Q: What does rev-vdW-DF2 give for a 2D sheet of 2H-WTe2 (4 layers)?
A: The ionization energy is 4.84 eV.

Q: What does GGA-PBE give for the (0 1 0) facet of In2AlSb2As (Imm2) (13.3 Å film)?
A: The ionization energy is 4.41 eV.

Q: What does GGA-PBEsol give for the (1 0 0) facet of MgSiO3 (C2/m) (5.2 Å film)?
A: The ionization energy is 6.38 eV.

Task: estimate the GGA-PBE result for the (010) surface of fergusonite LaNbO4 (C2/c) (17.1 Å film).
Answer: ionization energy 6.57 eV

Task: estimate the r2SCAN meta-GGA result for the (0 1 0) facet of YNbO4 (Imm2) (13.2 Å film).
Answer: ionization energy 6.89 eV

Q: What does rSCAN give for the (0 0 1) facet of TiO2 (Pnma) (4.5 Å film)?
A: The ionization energy is 6.75 eV.
When TiO2 (P42/mnm) is measured, the ionisation energy is 7.57 eV (single crystal, (001) face, UPS work function plus XPS valence-band edge).

Q: What does GGA-PBE give for the (10-10) facet of 2H-AuAlO2 (P63/mmc) (7.6 Å film)?
A: The ionization energy is 4.82 eV.

Q: What does GGA-PBE give for the (11-20) surface of GaAlSb2 (R3m) (8.6 Å film)?
A: The ionization energy is 4.62 eV.

Task: estimate the HSE06 hybrid DFT result for a thin film exposing the (11-20) face of InGaNAs (about 8 Å thick (on the ordered crystal's own axes), with Sb for the outermost As).
Answer: ionization energy 5.25 eV

Q: What does PBEsol+D3 give for the (0 0 1) facet of SnGeO4 (I41/a) (8.2 Å film)?
A: The ionization energy is 7.72 eV.

Task: estimate the GGA-PBE result for Si substituting for Al in a sheet of AlCl3 (1 in 8).
Answer: ionization energy 5.29 eV

Q: What does GGA-PBE give for the (100) surface of GeTiO4 (P-421m) (6.8 Å film)?
A: The ionization energy is 7.95 eV.

Q: What does r2SCAN meta-GGA give for the (11-20) surface of Ge2Sn (P-3m1) (6.4 Å film, hydrogen-capped)?
A: The ionization energy is 4.79 eV.

Q: What does optB88-vdW give for a 2D sheet of MoSTe (P-3m1) (5 layers) (remark: doubtful)?
A: The ionization energy is 3.75 eV.

Task: estimate the r2SCAN meta-GGA result for a thin film exposing the (010) face of AuSe (about 8 Å thick, with Ag for the outermost Au).
Answer: ionization energy 4.56 eV

Task: estimate the DFT-LDA result for a 2D sheet of CuSb4AlTe8 (C2/m) (1 layer).
Answer: ionization energy 4.72 eV

Q: What does GGA-PBEsol give for the (0 1 0) facet of AgTlSe (Pnma) (4.6 Å film)?
A: The ionization energy is 4.05 eV.

Task: estimate the DFT-LDA result for the (0 1 0) facet of Ag2ZnSnO4 (C2/m) (8.0 Å film) (remark: doubtful: the k-points may have missed a band edge, or a crossing of bands).
Answer: ionization energy 5.76 eV

Q: What does PBEsol+D3(BJ) give for the (110) surface of LaSO (Cmce) (13.4 Å film)?
A: The ionization energy is 3.58 eV.

Task: estimate the HSE06@PBE result for the (0 1 0) facet of Ge2STe (Cm) (6.0 Å film).
Answer: ionization energy 4.99 eV

Task: estimate the optB88-vdW result for a sheet of Ge2SeTe (Pmc21) (2 layers) (remark: doubtful: the cells may differ in a second way, such as a distortion that only some of them made, so their differences needn't come from the stated change).
Answer: ionization energy 4.36 eV

Task: estimate the GGA-PBE result for a thin film exposing the (110) face of KF (about 11 Å thick, with Ag for the outermost K).
Answer: ionization energy 6.30 eV

Task: estimate the GGA-PBEsol result for the (0001) surface of Sc2O3 (P-3m1) (5.5 Å film).
Answer: ionization energy 7.12 eV

Task: estimate the RPBE result for the (1 0 0) facet of Cd4HgTe5 (I-4) (10.3 Å film).
Answer: ionization energy 4.89 eV